## MgZn3O4 (Cmcm)
rev-vdW-DF2 results
remark: doubtful: it includes the strain energy of another functional's geometry
heat of formation: -1.88 eV atom⁻¹

## Cu2GaBSe4 (I-4)
DFT (PBEsol) results
heat of formation: -0.28 eV atom⁻¹

## Cs2H4AsP (Imm2)
r2SCAN meta-GGA results
average electron effective mass: 0.99 m_0

## Fe2Ni3Pt (P4/mmm)
MS-PBEl results
remark: doubtful: it includes the strain energy of another functional's geometry
heat of formation: -0.08 eV atom⁻¹

## AlSb, +2% [110] uniaxial strain
PBEsol+D3(BJ) results
volume: 29.0 Å3/atom
lab value: unstrained AlSb (F-43m): volume 28.86 Å³/atom (diffraction)

## NaScPoTe (R-3m)
DFT (PBEsol) results
average electron effective mass: 0.58 m_0

## Li2Cu (I4/mmm)
PBEsol+SOC results
near-Fermi-level density of states (DOS, window half-width ≈ 0.2 eV): 0.383 states/eV per atom
Fermi-surface average of vF: 6.932 10⁵ m/s

## MgRhCuSn (F-43m)
HSE03 results
theoretical electronic band gap: 0.00 eV